Calculated properties

Formula & Symmetry & Case & Theory & Remark & Result & experiment \\
\hline
Sr2EuAl & P4mm & - & DFT (PBEsol) & - & lowest zone-center optical phonon frequency (negative if imaginary) 60.44 1/cm & - \\
TiCoPtCu & F-43m & - & MACE-MPA-0 (machine-learned potential) & - & cell volume per atom 13.4 Å^3/atom & - \\
CrNi4 & I4/m & - & MACE-MPA-0 (machine-learned potential) & - & Hill shear modulus 99.92 GPa; Young's modulus (Voigt–Reuss–Hill average) 257.8 GPa; C11 312.2 GPa; C12 134.3 GPa; C13 165.5 GPa; C33 285.3 GPa & - \\
TiCuAl2 & P4/mmm & - & PET-OMat-S (machine-learned potential) & - & formation enthalpy -0.39 eV atom⁻¹ & - \\
In4Sn4BiSb3 & P-43m & - & DFT (PBEsol) & - & calculated bandgap energy 0.00 eV & - \\
Ti2VAlN2 & Imm2 & - & DFT-LDA & doubtful: the average over energy may be far from the value at the Fermi level itself, and can even change the other way & D(E) averaged from about 0.2 eV below to about 0.2 eV above E_F 0.638 states/eV per atom & - \\
NbCoGa2 & P4/mmm & -3% strain applied along the [100] axis & DFT (PBEsol) & - & D(E) averaged from about 0.2 eV below to about 0.2 eV above E_F 0.525 states/eV per atom; average band velocity magnitude at E_F 3.780 10⁵ m/s; near-E_F spin polarization 15.82 %; maximum spin magnetic moment on a single atom 0.296 μB; strain-induced change in total energy 6.980 meV per atom; uniaxial stress σ (positive in tension) -5.543 GPa & - \\
Au3NbSe2Te2 & Cmm2 & fixed Ag3NbSe2Te2 cell & DFT (PBEsol) & - & lowest zone-center optical phonon frequency (negative if imaginary) 37.94 1/cm & - \\
SiGe5 & P6_3mc & - & DFT (PBEsol) & - & formation enthalpy 0.02 eV atom⁻¹ & - \\
Cd2MgCaSe4 & P2/m & - & WC & - & direction-averaged hole mass m_h (harmonic mean) 0.440 m0 & - \\
TmBi2O4Br & P4/mmm & biaxially strained by +1.5% in the (001) plane, cell otherwise fixed & HSE06 hybrid DFT & - & D(E) averaged from about 0.2 eV below to about 0.2 eV above E_F 0.398 states/eV per atom; near-E_F spin polarization -100 %; maximum spin magnetic moment on a single atom 1.945 μB & - \\
Zn2CdHg3O6 & P1 & - & r2SCAN meta-GGA & - & bulk modulus B_0 96 GPa & - \\
Ba2Sc2AsP & Imma & - & r2SCAN+rVV10 & - & D(E) averaged from about 0.4 eV below to about 0.4 eV above E_F 0.871 states/eV per atom & - \\
BeZnSe2 & P-4m2 & - & RPA@r2SCAN & - & formation enthalpy -0.94 eV atom⁻¹ & - \\
D022 VAl3 & - & biaxial ε_∥ = +0.5%, (110) plane & HISS & - & strain-induced change in total energy 0.789 meV per atom; direction-averaged in-plane stress σ_ip (positive for tension) 1.761 GPa & - \\
Y2ZrAg3 & P-3m1 & - & N12 & - & D(E) averaged from about 0.2 eV below to about 0.2 eV above E_F 1.254 states/eV per atom & - \\
CaCu2Zn2 & I4/mmm & - & OFR2 & - & D(E) averaged from about 0.2 eV below to about 0.2 eV above E_F 0.428 states/eV per atom & - \\
SnSiGe2 & P3m1 & under 3 GPa pressure & PET-MAD-S 1.6 (machine-learned potential) & - & cell volume per atom 24.0 Å^3/atom & - \\
AgCuCdSiTe4 & I-4 & - & HSE06 hybrid DFT & - & calculated bandgap energy 1.16 eV & - \\
RuGa2 & Fddd & under 6 GPa pressure & DFT (PBEsol) & - & cell volume per atom 13.5 Å^3/atom & - \\
VWCN & Pm & - & MACE-MPA-0 (machine-learned potential) & - & cell volume per atom 9.6 Å^3/atom & - \\
MnGa2Se4 & I-4 & -1.2% biaxial strain in the (001) plane & DFT-LDA & - & maximum spin magnetic moment on a single atom 3.948 μB; strain-induced change in total energy 1.146 meV per atom; direction-averaged in-plane stress σ_ip (positive for tension) -0.643 GPa & unstrained MnGa2Se4 (I-4): ordered moment = 4.8 μB (for Mn, neutron powder diffraction at 4.2 and 3 K) \\
HfMoSi & P-62m & - & HSE06 hybrid DFT & - & lowest zone-center optical phonon frequency (negative if imaginary) 74.88 1/cm & - \\
antiferroelectric KCN & - & - & MS2 & - & calculated bandgap energy 5.91 eV & - \\
Ruddlesden–Popper Sr3Ti2O7 & I4/mmm & +0.8% biaxial strain in the (001) plane & DFT (PBEsol) & - & strain-induced change in total energy 1.536 meV per atom; direction-averaged in-plane stress σ_ip (positive for tension) 2.378 GPa & - \\
TaF4 & I4/mmm & biaxial ε_∥ = -3%, (001) plane & r2SCAN+rVV10+SOC & - & D(E) averaged from about 0.2 eV below to about 0.2 eV above E_F 0.453 states/eV per atom; strain-induced change in total energy 27.73 meV per atom; direction-averaged in-plane stress σ_ip (positive for tension) -12.74 GPa & - \\
BeMgZn2S4 & P-42m & - & HSE06 hybrid DFT & - & calculated bandgap energy 4.13 eV & - \\
Co3TlAl2 & P4/mmm & - & HSE12 & - & bulk modulus B_0 172 GPa & - \\
Al3GaN4 & Amm2 & - & DFT (PBEsol) & - & cell volume per atom 11.1 Å^3/atom & - \\
CuAlSi2O6 & R32 & - & SevenNet-0 (machine-learned potential) & - & cell volume per atom 8.7 Å^3/atom & - \\
Mg3Nb2O8 & R-3m & fixed Mg3V2O8 cell & r2SCAN meta-GGA & - & lowest zone-center optical phonon frequency (negative if imaginary) 138.0 1/cm; mean electronic dielectric constant ε_∞ 3.467; direction-averaged n(0) 1.862; birefringence Δn (n_e − n_o) 0.026 & - \\
Rb2Sn2PSb & P3m1 & - & MS2 & - & cell volume per atom 35.0 Å^3/atom & - \\